HSE06 hybrid DFT gives BaV2F12 [R-3m] a theoretical min. direct gap of 5.00 eV, a density of 3.21 g/cm3 and an energy above the convex hull of competing phases of -56 meV/atom.

HSE06 fit to orders, Monte Carlo predicts that Fe2AlVO6 [R3, no. 146] (transition: Curie) has a Curie temperature from HSE06 energy mapping of 333 K.

r²SCAN+rVV10 gives UReO6 [P2_1/m, no. 11] a net magnetic moment μ of 0.00 Bohr magnetons per atom.

r²SCAN+rVV10 predicts that FeIn2SiSe6 [P-1] has an E_f of -0.48 eV/atom.

the RPA on the bulk modulus (on r²SCAN's orbitals) gives MgNi4Zn3 [I4/mmm] a B0 (RPA) of 130 GPa.

HSE06 hybrid DFT predicts that Y4Be4(BO4)[B3O8(OH)2](OH)6 [P1, no. 1] has a theoretical band gap Eg of 6.28 eV.

r2SCAN meta-GGA predicts that ZrTiO4 [P2_1/c, no. 14] has a density of 4.99 g/cm3, an energy above the convex hull of competing phases of 32 meV/atom and a cohesive energy of 7.13 eV/atom. Measurements on ZrTiO4 (orthorhombic, Pbcn) find a density of 5.06 g/cm³.

r2SCAN meta-GGA predicts that Zr2TaCu2C3 [I4/mmm] has an atomic volume of 12.4 Å³/atom.

r2SCAN meta-GGA gives the (001) surface of SrLa3Y3HfO12 [P1] (remark: may be polar) a surface energy γ of 1.31 J/m2.

r2SCAN meta-GGA gives Ni6Ir [P-1] an E_f of -0.01 eV/atom.

r²SCAN+rVV10 gives BiCrBPTe6 [P1, no. 1] an atomic volume of 29.0 Å³/atom.

r²SCAN+DMFT at 600 K with a fixed double counting, paramagnetic gives Co3Rh5 [P6_3/mmc, no. 194] (double counting: fixed, bands: r2scan, kelvin: 600) a DMFT gap in the paramagnetic phase of 0.0 eV, a largest long-lived local moment along one axis in paramagnetic DMFT of 0.86 μB and a maximum root-mean-square z component of the instantaneous local moment in DMFT of 1.68 μB.

r2SCAN meta-GGA gives SrIn2ZrN4 [R-3m, no. 166] an atomic volume of 15.2 Å³/atom.

r²SCAN+rVV10 gives ScAs3Se6 [P2_1/m, no. 11] an E_f of -0.57 eV/atom.

r2SCAN meta-GGA predicts that ScAsS [Cmcm, no. 63] has an atomic volume of 20.2 Å³/atom.

HSE06+D3 predicts that Cr2Sn2S5 [P2/c, no. 13] has an E_f of -0.85 eV/atom.

r²SCAN+U gives CuNiHfO4 [P2/c, no. 13] a density of 8.02 g/cm3 and an energy above the convex hull of competing phases of 74 meV/atom.

r2SCAN meta-GGA gives Sn5Ge4 [P-3, no. 147] an atomic volume of 29.7 Å³/atom.

r2SCAN meta-GGA predicts that BeGe5Sb2 [P-4m2] has a shear elastic modulus of 48 GPa and a Young modulus of 115 GPa.

r²SCAN+rVV10 gives Zn3Fe2Al4Te12 [Cm] (remark: the magnetic order is undecided) a net magnetic moment μ of 0.00 Bohr magnetons per atom.

r²SCAN+U predicts that MnFe2O4 [Cmcm] has a net magnetic moment μ of 0.00 Bohr magnetons per atom. In experiments on MnFe2O4 (spinel, Fd-3m), the saturation moment per atom is 0.657 μB (0 K).

r²SCAN+U gives Cu2OsSbO6 [R-3, no. 148] a maximum local moment m_max of 1.23 μB, a spontaneous magnetization of 0.00 T and an E(lowest non-FM order) − E(FM) of -26 meV per magnetic atom.

r2SCAN meta-GGA gives the (103) NiPd2Ag surface [P4/mmm, no. 123] a surface energy γ of 1.40 J/m2.

r²SCAN+U gives Cu2TcO3 [C2/m, no. 12] an E_f of -1.08 eV/atom.

r²SCAN+rVV10 gives Hg4InAsSe4 [R3m, no. 160] a K0 of 51 GPa.

r²SCAN+rVV10 predicts that Gd2PdAuSe5 [P-1, no. 2] has an E_f of -1.26 eV/atom.

r2SCAN meta-GGA gives Y4O5 [C2, no. 5] a density of 4.80 g/cm3 and a cohesive energy of 6.94 eV/atom.

r²SCAN+rVV10 gives RuSe2 [Pnnm, no. 58] an atomic volume of 18.2 Å³/atom. Measurements on RuSe2 (Pa-3) find a volume of 17.41 Å³/atom (diffraction).

r2SCAN meta-GGA gives Au5Ge3F [C2/m, no. 12] a theoretical band gap Eg of 0.00 eV.

r²SCAN+rVV10 predicts that ZrV2S5 [P-1, no. 2] (remark: the magnetic order is undecided) has a net magnetic moment μ of 0.42 Bohr magnetons per atom.

r2SCAN meta-GGA gives the (001) VRh surface [I4_1/amd, no. 141] a surface energy γ of 2.46 J/m2.

r2SCAN meta-GGA gives Cr2IrO6 [P42/mnm] an E_f of -1.79 eV/atom.